Simulation summary

formula & space group & case & theory & remark & result & measured \\
\hline
CeAl & - & (110)-oriented film, around 9 Å in thickness & GGA-PBEsol & - & magnetic moment 0.44 μB/atom & - \\
Hf2ZrZnP & No. 36 & - & PET-OMAD-S (machine-learned potential) & - & incompressibility 116 GPa & - \\
In2GaAl3Sb6 & Pm & Si substituting for Sb (site 4 of 6), 1 in 24 & r2SCAN meta-GGA & - & computed widest gap in the density of states around EF 0.762 eV; computed energy of the lowest unoccupied state relative to the highest occupied state 0.000 eV & - \\
Nb3Au & No. 223 & Nb-site La, La doping level: 16.7% & MGGAC & - & density of states N(E) averaged over approximately EF ± 0.4 eV 0.918 states/eV per atom & - \\
Si6Ge5Sn & No. 6 & - & HSE06 hybrid DFT & - & computed widest gap in the density of states around EF 0.923 eV; computed energy of the lowest unoccupied state relative to the highest occupied state 0.923 eV & - \\
BaS3 (barium trisulfide) & No. 41 & (100) slab, 10.3 Å thin film & GGA-PBEsol & - & computed electronic band gap 1.04 eV & BaS3 (P-421m): band gap 2.6 eV (film, 295 K, optical transmission) \\
SrCa4O5 & C2/m & (010) surface, 3.4 Å film & HISS & - & VBM depth below vacuum 5.00 eV & - \\
BaNCOI & Pnma & (001) surface, 5.9 Å film & TM & doubtful: it includes the strain energy of another functional's geometry & γ_surf 0.32 J/m^2 & - \\
Li8TeSe3O16 & No. 3 & - & GGA-PBEsol & - & average high-frequency dielectric constant 3.597; long-wavelength index of refraction (isotropic average) 1.897 & - \\
Au6In & No. 148 & - & r2SCAN meta-GGA & - & reflectance (589 nm) 71.29 %; index of refraction n for 589 nm light 0.993; absorption index k at 589 nm 3.141; index of refraction n for 193 nm light 1.673; absorption index k at 193 nm 1.616 & - \\
SrAgBi & F-43m & (110) surface, 12.5 Å film & HISS+SOC & - & VBM depth below vacuum 3.70 eV & - \\
KTe (dipotassium ditelluride) & No. 194 & (11-20) slab, 13.9 Å thin film & HSE12 & - & VBM depth below vacuum 4.44 eV & - \\
Ca2La2Ru & No. 123 & neutral Ca on the La site, 30-atom host supercell & WC & - & density of states N(E) averaged over approximately EF ± 0.4 eV 0.913 states/eV per atom & - \\
HfTi2Se & Cmcm & (010) surface, 14.6 Å film & rev-vdW-DF2 & doubtful: it includes the strain energy of another functional's geometry & γ_surf 2.28 J/m^2 & - \\
Co2PtPd & No. 123 & - & GGA-PBEsol & - & minimum optical phonon frequency ω_min at the Γ point (imaginary modes negative) 65.57 cm^-1 & - \\
Hg3Zn3S4Se2 & No. 25 & neutral H interstitial, 24-atom host supercell, chemical potentials taken from the elemental phases & GGA-PBEsol & - & energy of formation 1.27 eV & - \\